Calculated properties

Cl2HRb3 (P-3m1) | GAM | θ_D from the mean sound velocity 176.5 K
ordered Co2Ge0.5Si0.5 (P4/mmm) | MACE-MPA-0 (machine-learned potential) | ΔH_f -0.08 eV/atom
Hg2S4SnZn (I-42m) | PBEsol0+SOC | computed VBM–CBM gap 1.72 eV
BiSbGeO5 (Cm), +0.8% uniaxial strain along [001] | r2SCAN+SOC | elastic strain energy 0.341 meV per atom | longitudinal stress in uniaxial tension (+) or compression (−) 0.900 GPa
Cu2S3Si (Imm2) | r2SCAN+rVV10 | computed smallest valence-to-conduction band gap at the same k-point 0.448 eV [experimental value: Cu2S3Si (Cc): band gap 2.56 eV (powder)]
Al3Hf2Ru (R-3m) | PET-OMAD-S (machine-learned potential) | elastic constant C44 78.48 GPa | polycrystalline Poisson's ratio ν (Hill average) 0.283 | longitudinal wave velocity of the polycrystalline aggregate 4.966 km s⁻¹ | isotropic aggregate V_S 2.730 km s⁻¹ | θ_D from the mean sound velocity 356.7 K
O4SiTi (F-43m) | SevenNet-l3i5 (machine-learned potential) | lowest optical phonon frequency at Γ (imaginary shown as negative) 30.32 cm-1
Al2IrRu2Ti (Cmmm) | PBEsol | compression modulus 235 GPa
Hg3BeSeTe3 (Pmm2) | PBEsol (remark: without LO-TO splitting) | highest-frequency Γ mode without LO–TO splitting 447 cm-1
Cs4RbCuO2Te (P4/mmm), +3.38% shear strain between [110] and [001] | r2SCAN | elastic strain energy 0.731 meV per atom | τ 0.189 GPa
LaO4Ta (I41/a), +1.2% (001) biaxial strain | SCAN+rVV10 | average volume per atom 14.1 Å³ per atom [experimental value: unstrained LaO4Ta (Cmc21): volume 13.72 Å³/atom (diffraction)]
GaIrMgTi (F-43m) | r2SCAN (remark: doubtful) | conduction-band effective mass 1.32 m0
ordered ScP0.25Sb0.75 (Cmmm) | LDA+U | computed VBM–CBM gap 0.00 eV
BrCl2OTa (C2/m) | rVV10 | ΔH_f -1.92 eV/atom
Al2Cu2S3Te (C2), +0.75% (100) biaxial strain | r2SCAN | elastic strain energy 0.641 meV per atom | direction-averaged in-plane stress σ_ip (positive for tension) 0.655 GPa
GeO8Zr3 (Pmmm) | vdW-DF-cx | hole eff. mass (directional harmonic avg.) 2.076 m0
Cs2O3Pb2 (R-3m) | GAM | compression modulus 19 GPa
SeTi2 (P63/mmc) | HISS+SOC | computed VBM–CBM gap 0.00 eV
CsLiMgTe2 (I-4m2) | PBEsol (remark: without LO-TO splitting) | highest-frequency Γ mode without LO–TO splitting 311 cm-1
PbRaSe2 (R-3m) | r2SCAN | ΔH_f -1.43 eV/atom
AlIn4PSb4 (R3m) | PBEsol (remark: without LO-TO splitting) | highest-frequency Γ mode without LO–TO splitting 311 cm-1
AlGa2La3Y3Zn3 (Imm2) | MACE-MPA-0 (machine-learned potential) | isotropic aggregate V_S 2.167 km s⁻¹ | θ_D from the mean sound velocity 246.0 K
cubic BP, +1.5% [110]/[001] shear strain | GFN1-xTB (tight binding) | lowest optical phonon frequency at Γ (imaginary shown as negative) 775.8 cm-1
Al2As3Ga (Immm) | WC (remark: doubtful: it includes the strain energy of another functional's geometry) | ΔH_f -0.18 eV/atom